First-principles data

- Sn4S7Se (Cm): HSE06+D3(BJ) calculated minimum direct energy gap 1.827 eV
- TaV2C2 (C2/c): r2SCAN calculated density 9.159 g/cm³, average nearest-neighbor distance 2.023 Å, unit-cell edge length a 5.212 Å, b-axis lattice constant 8.764 Å, c-axis lattice parameter 5.214 Å, β angle of the conventional unit cell 110.9 °
- BaPbO3 (R-3): LDA (remark: doubtful: it includes the strain energy of another functional's geometry) formation energy from the elements -2.0 eV/atom
- SnAuPdSc (F-43m): HSE12s+SOC calculated E_g 0.0 eV
- CaBaAsF (P4/nmm): BEEF-vdW mean atomic volume 28 Å³/atom
- CuRuNbMo (P2/m): MACE-MPA-0 (machine-learned potential) (remark: without LO-TO splitting) highest Γ-point phonon frequency 229 cm-1
- Ba2CuAl2 (R-3m): HSE06 calculated E_g 0.0 eV
- SiS2 (Pna21), biaxial ε_∥ = +0.75%, (001) plane: HSE06 (remark: without LO-TO splitting) highest Γ-point phonon frequency 581 cm-1 [measured: unstrained SiS2 (bulk chain structure of edge-sharing tetrahedra, Ibam): highest zone-centre phonon 630 cm⁻¹ (Raman)]
- ScGe2SbSe5 (Cm): PBEsol m_h* (harmonic average over directions) 0.134 m_0, G_VRH 24.71 GPa, Young's modulus E in the Hill approximation 63.03 GPa, Poisson's ratio (Voigt–Reuss–Hill average) 0.275, v_L (polycrystal) 3.841 km/s
- BiAsSe (C2/m), under 0.5 GPa: r2SCAN+D3(BJ) longest As–neighbour distance in the first coordination sphere 2.452 Å, relative change in volume ΔV/V_0 -1.255 %
- Nb3S5Se (P3m1): PBEsol electronic density of states near the Fermi level (within about 0.2 eV) 0.921 states/eV per atom
- Al3NiPtPdZr3 (P-6): HSE06 electronic density of states near the Fermi level (within about 0.2 eV) 0.228 states/eV per atom
- pyrophanite (MnTiO3) (R-3): PBEsol+DMFT maximum PM-phase persistent d-shell moment 4.805 Bohr magnetons, largest instantaneous d-shell magnetic moment 4.825 Bohr magnetons
- PdPt3V2 (Pmm2): r2SCAN mean atomic volume 14 Å³/atom
- Pd2CsH (Fd-3m): LDA formation energy from the elements -0.2 eV/atom
- AlGa4TlSb6 (P3m1): HSE06 (remark: doubtful: it includes the strain energy of another functional's geometry) formation energy from the elements -0.2 eV/atom